[revPBE] rutile TiO2 (P42/mnm, tetragonal): calculated minimum direct band gap = 1.869 eV [experiment: smallest direct gap 3.2 eV (rutile)]
[HSE06@PBE] beta-GaAlO3 (C2/m): calculated minimum direct band gap = 4.854 eV [experiment: GaAlO3 (alloy, R-3c): band gap 6.45 eV (film, XPS energy-loss onset)]
[GW (G₀W₀@PBE)] InGa2P3 (P3m1, trigonal), -3% uniaxial deformation along [0001], cell otherwise fixed: calculated minimum direct band gap = 1.782 eV
[PBE0] Hg2SeTe (P3m1) (remark: doubtful: the cells may be in different spin or electronic states, so their differences needn't come from the stated change): calculated minimum direct band gap = 0.641 eV
[HSE06@PBE] Bi4S3Se3, sheet: calculated minimum direct band gap = 1.969 eV
[PBE0@PBE] WMoS4 (P-6m2, hexagonal), biaxially strained by -3% in the (0001) plane: calculated minimum direct band gap = 3.255 eV [experiment: unstrained Mo0.5W0.5S2 (alloy, 2H, P63/mmc): smallest direct gap 1.94 eV (80 K, reflectance spectroscopy)]
[mBJ] SrCaGaTaO6 (I-4, tetragonal), biaxially strained by +3.6% in the (001) plane: calculated minimum direct band gap = 5.331 eV
[GLLB-SC] BaPbTi2O6 (Pm): calculated minimum direct band gap = 3.449 eV
[r²SCAN+D3(BJ)] PbTiBr6 (P312): calculated minimum direct band gap = 1.676 eV
[PBE+D3(BJ)] GaTaAs2Br2 (Pm, monoclinic), under 1.5 GPa: calculated minimum direct band gap = 0.668 eV
[DFT (PBEsol)] SnSi5C6 (P31m, trigonal): calculated minimum direct band gap = 2.296 eV
[PBE0] Rb6AuCuO2 (P-6m2, hexagonal): calculated minimum direct band gap = 2.812 eV
[DFT (PBE)] cubic BaTiO3 (Pm-3m, cubic), (111) in-plane biaxial strain of -3%, no out-of-plane cell relaxation: calculated minimum direct band gap = 1.813 eV [experiment: unstrained BaTiO3 (Pm-3m): band gap 3.41 eV (thermal gap from high-temperature equilibrium conductivity (above 600 C), conductivity minimum vs PO2)]
[DFT (PBEsol)] Mg2CdZnSe4 (P4mm, tetragonal) (remark: doubtful: the gap is so narrow that the bands may be crossed or inverted): calculated minimum direct band gap = 0.522 eV
[hybrid DFT (HSE06)] HgZnTe2 (P-4m2, tetragonal): calculated minimum direct band gap = 0.470 eV
[HSE06@PBE] GaAlN2 (P3m1, trigonal): calculated minimum direct band gap = 4.219 eV